First-principles data

- WZ AlAs, (11-20) face, 4.0 Å thick film: PBE ionization potential 5.70 eV [experiment: AlAs (F-43m): ionisation energy 6 eV]
- α-SnO, two-dimensional (2D) nanosheet, 3-layer stack: PBE+D3(BJ) ionization potential 4.28 eV [experiment: SnO (P4/nmm): ionisation energy 4.65 eV (film, p-type, measured in air, photoelectron spectroscopy in air)]
- titanium oxide (TiO2) (#62), (001) face, 13.6 Å thick film: AM05 ionization potential 6.19 eV [experiment: TiO2 (P42/mnm): ionisation energy 7.36 eV (single crystal, (001) face, photoelectron spectroscopy)]
- BN, (110)-oriented film, approx. thickness 9 Å, Al instead of the outermost B: HSE06@PBE ionization potential 3.80 eV
- beryllium cadmium mercury selenide (BeCdHgSe3) (#156), (11-20) face, 6.1 Å thick film: HSE06 ionization potential 6.25 eV
- MgO (Fm-3m), (001) surface, 10.6 Å film: HSE06 ionization potential 6.37 eV [experiment: MgO (Fm-3m): ionisation energy 6.7 eV (MIES)]
- Al5N2P2As (#160), (11-20) face, 7.1 Å thick film: r²SCAN ionization potential 5.46 eV
- titanium tin sulfide (TiSnS4) (#10), two-dimensional (2D) nanosheet, 1L: PBE+D3(BJ) ionization potential 6.31 eV